Calculated properties

Crystal, Symmetry, System, Functional, Remark, Result, observed
tetragonal ordered AgIn0.5Ga0.5Se2(100) surface, "I-4, no. 82", 9.0 Å thick film, GGA-PBEsol, -, conduction band minimum below the vacuum level 5.0 eV, -
orthorhombic FePdNi, "Imm2, no. 44", -, GGA-PBEsol, -, electronic DOS in a window of about ±0.2 eV centered on the Fermi energy 0.729 states/eV per atom; average vF 3.721 10⁵ m/s; electron spin polarization in an energy window around EF -57.07 %; maximum local spin moment 2.854 μB, -
rocksalt CsF(110) surface, "Fm-3m, no. 225", 8.4 Å thick film, GGA-PBEsol, -, mean nearest-neighbour (NN) spacing 2.790 Å; film thickness (nucleus to nucleus) 6.287 Å; minimum interatomic distance 2.788 Å, -
rhombohedral B2AsSb(11-20) surface, "R3m, no. 160", 3.5 Å thick film, HSE06, -, VBM depth below vacuum 5.7 eV, -
trigonal TiSnSSe3, "P3m1, no. 156", "neutral Se antisite on the S site, 24-atom simulation cell, with respect to the elemental phases", LDA, doubtful: it includes the strain energy of another functional's geometry, defect formation enthalpy ΔHf 0.4 eV, -
cubic Pd, "Fm-3m, no. 225", -, LAK, doubtful, electronic DOS in a window of about ±0.4 eV centered on the Fermi energy 1.513 states/eV per atom, -
monoclinic AgCuF4, "P21/c, no. 14", "two-dimensional crystal, 2L", PBE+D3(BJ), -, cleaving energy 0.5 J/m², -
CdHgSSe, P3m1, -, Stillinger-Weber (force field), -, atomic volume 26 Å³ per atom, -
CuAu-ordered Ga2SbAs, P-4m2, -, CHGNet 0.3.0 (machine-learned potential), -, "shear modulus (VRH average) 8.50 GPa; modulus of elasticity (Hill average) 23.77 GPa; ΔH_mix relative to GaAs (F-43m) and GaSb (F-43m) -2.065 meV atom⁻¹; Poisson's ratio (Hill) 0.399; polycrystalline longitudinal sound velocity 3.106 km s⁻¹; speed of sound (shear waves, polycrystal) 1.276 km s⁻¹", -
monoclinic Pt3Te2Se4, "C2/m, no. 12", -, vdW-DF-C09, -, electronic DOS in a window of about ±0.4 eV centered on the Fermi energy 0.321 states/eV per atom, -
rhombohedral Sn4P3(10-11) surface, "R-3m, no. 166", 3.5 Å thick film, PBE+D3, doubtful, electronic DOS in a window of about ±0.2 eV centered on the Fermi energy 0.307 states/eV per atom, -
tetragonal WGeSi(110) surface, "I4mm, no. 107", 9.3 Å thick film, RPBE, doubtful: it includes the strain energy of another functional's geometry, surface formation energy 1.8 J/m², -
tetragonal LiSrAlIn2P4, "P-42m, no. 111", -, PBE+D3, -, atomic volume 25 Å³ per atom, -
trigonal ordered Cd0.5Zn0.5S, "P3m1, no. 156", "neutral interstitial Li atom, 36-atom simulation cell, with respect to the elemental phases", MACE-MPA-0+D3(BJ) (machine-learned potential), -, defect formation enthalpy ΔHf -1.0 eV, -
CdZnSeTe, P3m1, -, r²SCAN, -, atomic volume 29 Å³ per atom, -
monoclinic ordered Mo0.5W0.5Se2, "C2/m, no. 12", "two-dimensional crystal, number of layers: 1", rev-vdW-DF2, -, theoretical lowest direct bandgap 1.553 eV, "bulk Mo0.5W0.5Se2 (alloy, P63/mmc): smallest direct gap = 1.6 eV (80 K, reflectance)"
monoclinic Ga2O3(001) surface, -, 22.3 Å thick film, HSE06, -, theoretical E_gap 3.0 eV, "bulk Ga2O3 (β, C2/m): optical gap = 4.7 eV (single crystal, (001) face, UV transmission)"
tetragonal Mo3B2(100) surface, "P4/mbm, no. 127", 6.0 Å thick film, LDA, doubtful: it includes the strain energy of another functional's geometry, surface formation energy 3.7 J/m², -
rhombohedral FeBr3, "R-3, no. 148", at a (0001) biaxial strain of -2.4%, rVV10, -, theoretical width of the largest electronic gap close to EF 0.381 eV; theoretical energy separation between the highest filled and lowest empty states 0.381 eV, -
Nb5CN4, I4/m, -, GGA-PBE, -, lowest Γ-point phonon frequency excluding acoustic modes (imaginary reported as negative) 93.39 cm⁻¹, -
hexagonal Si2CGe, "P63mc, no. 186", "Ga atom occupying a Si lattice site (3-fold site), with 25% gallium", GGA-PBEsol, doubtful, unit cell dimension a 3.433 Å; mean distance between the dopant and its 3 nearest neighbours 2.053 Å; relative variation of the volume per atom 3.896 %, -
ordered GeS0.25Te0.625Se0.125, -, two-dimensional crystal, revTPSS, doubtful, VBM depth below vacuum 4.1 eV, -
α-CdSO4, Pmn21, "(100) surface, 6.6 Å film", PBE+D3, -, VBM depth below vacuum 7.4 eV, -
monoclinic ordered TiSi0.5Ge1.5(100) surface, "C2, no. 5", 4.3 Å thick film, GGA-PBE, -, electronic DOS in a window of about ±0.2 eV centered on the Fermi energy 0.785 states/eV per atom, -
trigonal ordered Sn0.25Si0.75(10-10) surface, "P-3m1, no. 164", 10.5 Å layer with hydrogen surface passivation, revTPSS, -, VBM depth below vacuum 4.3 eV, -
CsTaTe3, P63/mmc, "(10-10) surface, 13.8 Å film", GGA-PBEsol, -, mean nearest-neighbour (NN) spacing 2.984 Å; film thickness (nucleus to nucleus) 11.44 Å; minimum interatomic distance 2.766 Å, -
orthorhombic PbCdSe2(100) surface, "Pmn21, no. 31", 8.1 Å thick film, r²SCAN, doubtful: it includes the strain energy of another functional's geometry, surface formation energy 0.3 J/m², -
rhombohedral ordered InSe0.5S0.5, "R3m, no. 160", "two-dimensional crystal, 3L", r2SCAN+D4, -, orientationally averaged effective hole mass (harmonic average) 5.176 m_e, -
θ-Al2Cu, -, -, GGA-PBE, -, electronic DOS in a window of about ±0.2 eV centered on the Fermi energy 0.341 states/eV per atom, -
AgCuS, Cmcm, "(010) surface, 6.7 Å film", HSE06, -, conduction band minimum below the vacuum level 4.1 eV, -
hexagonal AgBiBa6N2, "P-6m2, no. 187", -, LDA, doubtful: it includes the strain energy of another functional's geometry, ΔH_mix relative to BiBa3N (P63/mmc) and AgBa3N (P63/mmc) 20.60 meV atom⁻¹, -
orthorhombic Ni3Sn(100) surface, "Pmmn, no. 59", 8.4 Å thick film, r²SCAN, doubtful, electronic DOS in a window of about ±0.2 eV centered on the Fermi energy 0.934 states/eV per atom, -